Simulation summary

Crystal  Symmetry  Case  Functional  Computed band gap [eV]  expt.
3R-molybdenum(IV) selenide  R3m, No. 160  -  DFT-LDA  0.88  MoSe2 (3-layer polytype, R3m): optical gap = 1.4 eV (nanostructure, 2 layers, 4 K, photoluminescence)
argentic fluoride  Cmce, No. 64  biaxial ε∥ = +1%, (010) plane  rVV10  0.00  unstrained AgF2 (alpha-AgF2, Pbca): band gap = 2.2 eV (ceramic, spectroscopic ellipsometry)
Ba₂CuO₂F₂  I4/mmm, No. 139  at 4 GPa  TM  0.00  -
ordered BeSnP₁.₅As₀.₅  C2, No. 5  -  HSE06 hybrid DFT  1.50  -
CaCd₂P₂  P3̄m1, No. 164  -  DFT (PBEsol)  0.88  band gap = 1.58 eV (powder, photoluminescence)
bcc elemental iron  -  biaxial ε∥ = +1%, (110) plane  DFT (PBEsol)  0.00  unstrained Fe (Im-3m): band gap = 0 eV (a metal, no gap)
CuAgSb2Se4  Pmn21  -  HSE06 hybrid DFT  1.25  -
CrPt₅  Pm, No. 6  +1.2% uniaxial strain parallel to [010]  DFT (PBEsol)  0.00  -
BaCdPCl  R3m, No. 160  -  HSE06 hybrid DFT  1.98  -
SnAu  Pm-3m  -  HSE06 hybrid DFT  0.00  SnAu (B8_1, P63/mmc): band gap = 0 eV (a metal, no gap)
Ru₂Ge₃  R3̄c, No. 167  -  HSE06 hybrid DFT  0.91  Ru2Ge3 (high-temperature, P-4c2): band gap = 0.34 eV (thermal gap)
BaSr2Cu4  Immm  on the lattice of BaSr2Ag4  HSE06 hybrid DFT  0.00  -
ordered In₀.₆₂₅Ga₀.₃₇₅P₀.₅As₀.₅  Cm, No. 8  biaxial ε∥ = +0.5%, (010) plane  HSE06 hybrid DFT  0.97  -
carbon dioxide-III  -  at 2 GPa  rev-vdW-DF2  6.57  -
NbPt₄Se₁₀  C2/m, No. 12  -  r2SCAN+rVV10  0.00  -
Cd3Hg2ZnTe6  P3m1  +0.8% biaxial strain in the (0001) plane  HSE06 hybrid DFT  0.75  -
K₃AuS₂  R32, No. 155  -  HSE06 hybrid DFT  2.33  -
Cr₂AlN  P6₃/mmc, No. 194  -  DFT (PBEsol)  0.00  -
tetragonal TiIr  -  [001]–[100] shear strain: +1.8%  HSE06 hybrid DFT  0.00  unstrained TiIr (phase not stated): band gap = 0 eV (a metal, no gap)
Rh₂Pt₇  Fmmm, No. 69  -  PBEsol+DMFT  0.00  -
Ca₂Li₅Al₂  P4/mmm, No. 123  -  rSCAN  0.00  -
Fe₃CoNi₈  Cmmm, No. 65  -  DFT-LDA  0.00  -
Ti4O5  I4/m  +1% biaxial strain in the (001) plane  r2SCAN meta-GGA  0.00  -
Mn2CrGeS6  R3  +1.5% uniaxial strain along [0001]  PBEsol+DMFT  0.00  -